{"formula": "TiHf₂S₂Se₄", "sg": "P3m1", "case": "ε_biax = -4.5% in the (0001) plane", "xc": "HSE06+D3(BJ)", "calculated bandgap [eV]": 0.00}
{"formula": "Al₂In₂NAs₃", "sg": "P3m1", "case": "using the In₂Al₂NP₃ cell parameters", "xc": "PET-MAD-S 1.6 (machine-learned potential)", "remark": "without LO-TO splitting", "highest-frequency Γ mode without LO–TO splitting [1/cm]": 567}
{"formula": "WMoSe4", "sg": "Cm", "xc": "r²SCAN+D3(BJ)", "unit-cell edge length a [Å]": 13.17, "b [Å]": 3.302, "unit-cell parameter c [Å]": 5.721, "mass per unit volume [g/cm³]": 8.034, "average distance from each atom to its closest neighbor [Å]": 2.524, "mean nearest-neighbour (NN) distance of selenium for a coordination number of 3 [Å]": 2.527}
{"formula": "calcium titanate (CaTiO₃)", "sg": "R3̄", "measured": "CaTiO3 (orthorhombic perovskite, Pnma): formation enthalpy -1660.6 kJ/mol, or -3.4423 eV/atom (298 K)", "xc": "r2SCAN meta-GGA", "heat of formation [eV/atom]": -3.40}
{"formula": "AlIn₂BAs₄", "sg": "Amm2", "case": "at a pressure of 4 GPa", "xc": "r2SCAN meta-GGA", "unit-cell edge length a [Å]": 3.913, "b [Å]": 7.850, "unit-cell parameter c [Å]": 11.39, "mass per unit volume [g/cm³]": 5.383, "average distance from each atom to its closest neighbor [Å]": 2.296, "shortest bond length from B to its first coordination sphere [Å]": 2.117}
{"formula": "Zn₅CdS₄Se₂", "sg": "P3m1", "case": "+1.12% [112̄0]/[11̄00] shear strain", "xc": "HSE06 hybrid DFT", "remark": "without LO-TO splitting", "highest-frequency Γ mode without LO–TO splitting [1/cm]": 333}
{"formula": "NbW2B6", "sg": "R-3m", "xc": "PET-MAD-S 1.6 (machine-learned potential)", "volume per atom [Å^3/atom]": 8.9}
{"formula": "nickel germanide (NiGe)", "sg": "P2₁3", "xc": "HSE06 hybrid DFT", "calculated bandgap [eV]": 0.00}
{"formula": "Y₂SiAlC", "sg": "P4/mmm", "case": "using the Y₂GaAlC cell parameters", "xc": "GGA-PBEsol", "density of states N(E) averaged over approximately EF ± 0.2 eV [states/eV per atom]": 0.484}
{"formula": "InRhIrTi", "sg": "I4̄m2", "xc": "WC", "calculated bandgap [eV]": 0.00}
{"formula": "lanthanum aluminum germanide (LaAlGe)", "sg": "P6/mmm", "measured": "LaAlGe (I41md): volume 23.23 Å³/atom (diffraction)", "xc": "MS2", "volume per atom [Å^3/atom]": 23.9}
{"formula": "GaAgZr₄", "sg": "I422", "case": "-2.4% axial strain in the [100] direction", "xc": "GGA-PBEsol", "remark": "without LO-TO splitting", "highest-frequency Γ mode without LO–TO splitting [1/cm]": 259}
{"formula": "IrMoZrHf", "sg": "P4mm", "xc": "MS-B86bl", "volume per atom [Å^3/atom]": 17.7}
{"formula": "CdB₂PbO₆", "sg": "R3̄", "case": "(101̄0) biaxial strain, ε∥ = +2.4%, ε⊥ = 0", "xc": "GGA-PBEsol", "lowest optical-branch frequency at the BZ center (negative for an imaginary mode) [1/cm]": 104.8, "relative permittivity εr (electronic contribution, averaged over directions)": 4.873, "mean long-wavelength refractive index": 2.208}
{"formula": "NbLaPb₂O₆", "sg": "I4/m", "case": "using the Ba₂LaNbO₆ cell parameters", "xc": "HSE06 hybrid DFT", "calculated minimum direct energy gap [eV]": 2.965}
{"formula": "Cu₂BeMgF₈", "sg": "P1̄", "xc": "MS2", "total magnetic moment per atom [μ_B/atom]": 0.17}